- Y2CoIr2Rh (C2/m): PBEsol+DMFT calculated band-gap energy 0.00 eV
- Al$_3$BN$_2$P$_2$ (No. 156), (11$\bar{2}$0)-oriented surface, thickness t = 8.2 Å: HSE12s calculated band-gap energy 1.94 eV
- NbWSe$_4$ (No. 6): HISS+SOC calculated band-gap energy 0.00 eV
- ScPt$_4$Al$_3$ (No. 166), (11$\bar{2}$0)-oriented surface, thickness t = 10.7 Å: HSE12s calculated band-gap energy 0.00 eV
- LaNiCu$_2$ (No. 2), (001)-oriented surface, thickness t = 6.0 Å: hybrid DFT (HSE06) calculated band-gap energy 0.00 eV
- Y$_2$NiZn (No. 123), (110)-oriented surface, thickness t = 4.8 Å: HISS calculated band-gap energy 0.00 eV
- H3InNF3 (Aem2): hybrid DFT (HSE06) calculated band-gap energy 6.25 eV
- TiNiCu$_2$, (001) slab, t$_{film}$ ≈ 10 Å, surface ∥ parent {001}_tet, Ag replacing the outermost Cu: optB86b-vdW calculated band-gap energy 0.00 eV
- Co$_4$FePtNi$_{12}$ (No. 2): hybrid DFT (HSE06) calculated band-gap energy 0.00 eV
- Sc$_8$Sn$_2$SeS$_5$ (No. 71): hybrid DFT (HSE06) calculated band-gap energy 0.00 eV
- Bi5Sb7, (010) film, about 13 Å thick ({11-20} on the underlying hexagonal axes): BEEF-vdW (remark: doubtful: the gap is so narrow that the bands may be crossed or inverted) calculated band-gap energy 0.13 eV
- La2W3O12 (C2/c): hybrid DFT (HSE06) calculated band-gap energy 5.26 eV
- Pb$_3$Hg$_3$SeS$_5$ (No. 8): MN12-SX calculated band-gap energy 1.60 eV
- Ir5CuAl4 (P4/mmm), (110) surface, 6.3 Å film: hybrid DFT (HSE06) calculated band-gap energy 0.00 eV
- La$_2$AlSi (No. 11): TM calculated band-gap energy 0.00 eV
- Pb$_3$S$_2$Se (No. 71), (100)-oriented surface, thickness t = 8.4 Å: hybrid DFT (HSE06) calculated band-gap energy 1.83 eV
- Ba2SrMnO6 (Fm-3m): DFT (PBEsol) calculated band-gap energy 0.00 eV
- HfZrO (No. 156), (11$\bar{2}$0)-oriented surface, thickness t = 8.1 Å: hybrid DFT (HSE06) calculated band-gap energy 0.00 eV
- cubic ZnTe: hybrid DFT (HSE06) calculated band-gap energy 2.24 eV [experimental value: band gap = 2.26 eV]
- LiAlSi$_2$O$_6$ (No. 21): HLE16 calculated band-gap energy 6.89 eV
- CrB-type MnB, (001)-oriented surface, thickness t = 13.2 Å: HSEsol calculated band-gap energy 0.00 eV [experimental value: bulk MnB (Pnma): band gap = 0 eV (a metal, no gap)]
- SrMg2As2 (P-3m1), (11-20) surface, 17.6 Å film: hybrid DFT (HSE06) calculated band-gap energy 1.95 eV
- RhCu$_3$Al$_6$ (No. 156): hybrid DFT (HSE06) calculated band-gap energy 0.00 eV
- Lu$_4$Se$_3$S (No. 221): hybrid DFT (HSE06) calculated band-gap energy 0.00 eV